First-principles data

[r2SCAN meta-GGA] Ge3SiO8 (C2/m): total magnetic moment per atom = 0.00 Bohr magnetons per atom
[r2SCAN meta-GGA] monoclinic Mo1 O5 Zn2 (C2/c): ΔHf = -1.87 eV/atom
[r2SCAN+rVV10] rhombohedral B6 Sb1 (R-3m): total magnetic moment per atom = 0.00 Bohr magnetons per atom
[r2SCAN+rVV10] rhombohedral Al1 Rh1 S3 (R3c): theoretical band gap = 0.94 eV
[PET-MAD, harmonic, on a structure that the potential relaxed and DFT didn't] tetragonal Ba3 Bi1 O4 Sn1 (P4/nmm): minimum optical mode frequency at Γ from a machine-learning force field (MLFF, imaginary modes negative) = -81 1/cm, maximum phonon frequency at Γ from a machine-learned interatomic potential (no NAC) = 592 1/cm, lowest phonon frequency at cell-doubling wavevectors from a machine-learning potential (negative if imaginary) = -88 1/cm, wavenumber of the largest imaginary mode from a machine-learned force field (written as negative, 0 if absent) = -88 1/cm, maximum phonon frequency (machine-learning potential) = 698 1/cm
[r2SCAN meta-GGA] (1 0 1)-oriented monoclinic O6 Pd2 Ti1 surface (P2/m): E_surf = 1.19 J m⁻²
[r2SCAN+rVV10] TaNi2Te2 (Pnma): cell volume per atom = 19.8 Å³/atom; vs expt.: volume 19.68 Å³/atom (diffraction)
[r2SCAN+rVV10] rhombohedral Nb3 S6 Sb1 (R3m): cell volume per atom = 20.7 Å³/atom
[r2SCAN+rVV10] trigonal In2 Sb1 Se5 (P3m1): density ρ = 5.86 g/cm³, energy above the lowest-energy combination of other phases = 26 meV per atom, E_coh per atom = 3.19 eV/atom
[HSE06 hybrid DFT] BeSi2O5 (Pmmn): theoretical band gap = 7.61 eV
[r2SCAN meta-GGA] rhombohedral As7 Ca2 Mn1 Zn1 Zr4 (R3m): maximum atomic magnetic moment μ_max = 3.89 Bohr magnetons, saturation magnetization = 0.00 T, magnitude of the spin polarization at the Fermi level = 0.00 %, ferromagnetic stabilization energy relative to the lowest competing magnetic order = -166 meV per magnetic atom
[r2SCAN meta-GGA] orthorhombic B2 C1 Mo3 N3 Zr3 (Amm2): bulk modulus B0 = 286 GPa